DFT results

Experimentally, Y3GaO6 (Cmc21) has a band gap of 5.49 eV (powder, UV-visible absorption). DFT-HSE06 gives Y3GaO6 (space group Cmc21) a computed Eg^dir of 5.57 eV and a computed fundamental gap including spin–orbit effects of 5.44 eV.
r2SCAN, intrinsic part, bands filled at 300 K predicts that the aluminum tantalum nitride AlTa7N8 (space group Fm-3m, #225) has an unconventional spin Hall conductivity (r²SCAN, spin polarisation along the spin flow) of 0 ħ/e S/cm and an intrinsic spin Hall conductivity calculated with r²SCAN of -552 ħ/e S/cm.
DFT-HSE06 gives the zirconium tin fluoride ZrSnF6 (space group P2/c, #13) a computed Eg^dir of 5.03 eV.
DFT-r2SCAN gives Ca2Pb3O8 (space group C2/m) a bulk elastic modulus of 101 GPa.
r2SCAN, quasi-harmonic to first order gives D03-ordered Fe3Co an average linear CTE at 300 K (r2SCAN) of 10.31 10⁻⁶/K, a r²SCAN mean coefficient of linear thermal expansion (CLTE) between 300 and 1000 K of 11.4 10⁻⁶/K, a mode-averaged Grüneisen parameter at 300 K calculated with the r²SCAN functional of 1.80 and a constant-volume thermal pressure coefficient at 300 K from the r2SCAN functional of 5.90 MPa/K.
DFT-r2SCAN gives intermetallic SrPtZn4 (space group P-6m2, #187) a volumetric mass density of 8.23 g/cm^3, a decomposition energy (negative if stable) of 44 meV atom⁻¹, a cohesive energy of 2.67 eV atom⁻¹ and an electronic DOS g(EF) of 0.51 per eV per atom.
r2SCANh gives dolomite-type MgSn(BO3)2 a computed band gap of 5.74 eV.
the Bethe-Salpeter equation for an X-ray absorption spectrum (on r2SCAN's bands) gives ordered Ba0.5Ca0.5F2 (space group Cmc2_1, #36) (remark: at one of F's 4 sites) a BSE absorption cross-section at the first F K-edge peak of 1.64 Mb.
r2SCAN+rVV10 gives the gold antimonide AuSb (space group Fm-3m, #225) a bulk elastic modulus of 100 GPa.
ensemble Monte Carlo (on r2SCAN's valleys corrected by HSE06) gives the gallium tin sulfide GaSnS3 (space group P-31m, #162) (remark: with the atoms held under strain) a percentage fall in electron velocity from its maximum on doubling the field of 31 %, a peak drift velocity vp of electrons of 1.498 10⁷ cm/s, an applied field needed to bring electrons to 90% of their highest drift velocity of 29 kV/cm, a Monte Carlo electron mobility along the field of 600 cm²/Vs, a field strength at which the electron drift velocity vd peaks of 39 kV/cm and an average electron energy at 100 kV/cm of 0.404 eV.
r2SCAN+U, with HSE06's ε∞ predicts that KGe2V3O9 (space group P63/mmc) has a frequency of the highest optical mode at the Γ point (LO–TO splitting included) of 1021 cm-1 and a largest principal refractive index of 1.91.
In the lab, SiO2 (amorphous, silica glass) shows a linear thermal expansion coefficient of 0.55 10⁻⁶/K. In the lab, SiO2 (hexagonal) shows a linear thermal expansion coefficient of 13.37 10⁻⁶/K (single crystal, in the basal plane, 298 K). In the lab, SiO2 (quartz, P3121) shows a Grüneisen parameter of 0.667 (thermal Grüneisen parameter). a learned potential, quasi-harmonic to first order, on a structure that the potential relaxed and DFT didn't predicts that SiO2 (space group P3121) has a MLIP-predicted CLTE at T = 300 K, averaged over the three axes of 8.1 10⁻⁶/K, an average coefficient of linear thermal expansion between 300 and 1000 K from a machine-learned interatomic potential of 9.8 10⁻⁶/K, an average Grüneisen parameter at 300 K from a machine-learning potential of 0.51, an αV KT (300 K, ML potential) of 0.99 MPa/K, a MLIP-predicted coefficient of thermal expansion αa at 300 K of 9.2 10⁻⁶/K and an αb (300 K, MLIP) of 9.2 10⁻⁶/K.